DFT results

PbS2 (P63mc); HSE06+D3(BJ); calculated band gap E_g: 0.69 eV
γ-Ca2SiO4; r²SCAN; heat of formation: -3.33 eV/atom; vs expt.: formation enthalpy = -2318 kJ/mol (γ Ca-olivine, 298 K)
Zr2C (P-3m1); AM05 (remark: doubtful); mean magnitude of the group velocity on the Fermi surface: 2.905 10⁵ m/s
AgCu3Ti2 (P-6m2); LDA (VWN); electronic DOS in a window of about ±0.4 eV centered on the Fermi energy: 0.728 states/eV per atom
VTa4CN4 (P3m1); r²SCAN (remark: doubtful); ρ_ph(300 K) along c: 438.4 μΩ cm
In2Ni6C (Fm-3m); r²SCAN; bulk resistivity at room temperature: 18.6 μΩ cm
ReSnS2Se2 (P-6m2); r2SCAN+rVV10; heat of formation: -0.21 eV/atom
Ag3Cl2At (Imm2); r²SCAN (remark: doubtful); hole effective mass (harmonic mean over directions): 0.721 mₑ
Sn3Si6C (Cm); HSE; hole effective mass (harmonic mean over directions): 0.186 mₑ
Cr3Si-type V3Ge, uniaxial [001] strain of -0.5%; TM; electronic DOS in a window of about ±0.2 eV centered on the Fermi energy: 1.484 states/eV per atom; elastic strain energy: 0.296 meV atom⁻¹; uniaxial stress σ (positive in tension): -1.209 GPa
β-TeO3, (10-10) plane strained biaxially by -0.8%; HSE; calculated band gap E_g: 3.05 eV; vs expt.: unstrained TeO3 (R-3c): band gap = 3.1 eV (reanalysis of a published diffuse reflectance spectrum)
Al2PAs (P-4m2), under 4 GPa pressure; DFT-LDA; atomic volume: 20.4 Å^3/atom
Ga5AlN6 (R3); GGA-PBEsol; average electron effective mass: 0.20 mₑ
B4P2AsSb (Pmm2); AM05; average electron effective mass: 0.30 mₑ
SnCuScMg (F-43m); PET-OMAD-S (machine-learned potential); min. optical phonon freq. at Γ (imag. as negative): 83.56 cm⁻¹
AlB2N3 (P3m1), -1% biaxial strain in the (11-20) plane; GGA-PBEsol (remark: without LO-TO splitting); highest Γ-point phonon frequency: 1184 cm⁻¹